PBE run on gamma′-Ni3Al, at a pressure of 8 GPa finished: DOS near EF (about ±0.2 eV) = 0.874 states/eV per atom, mean Fermi speed = 2.423 10⁵ m/s, spin polarization ratio near the Fermi energy = -33.94 %, largest on-site spin moment = 0.232 μ_B [experiment: Ni3Al (cubic Cu3Au type (L1_2), Pm-3m) at ambient pressure: ordered moment 0.075 μB (for Ni, magnetisation)]
LDA run on Hf-Zr compound Hf3Zr (Pmm2, #25), at a pressure of 2 GPa finished: DOS near EF (about ±0.2 eV) = 0.824 states/eV per atom, mean Fermi speed = 3.205 10⁵ m/s
PBE run on Co-Pd compound Co2Pd (P-3m1, #164) finished: DOS near EF (about ±0.2 eV) = 0.827 states/eV per atom, mean Fermi speed = 3.887 10⁵ m/s, spin polarization ratio near the Fermi energy = -59.06 %, largest on-site spin moment = 1.800 μ_B
r2SCAN run on Th-Bi compound ThBi2 (P4/nmm, #129), at a pressure of 1 GPa (remark: doubtful) finished: DOS near EF (about ±0.2 eV) = 0.376 states/eV per atom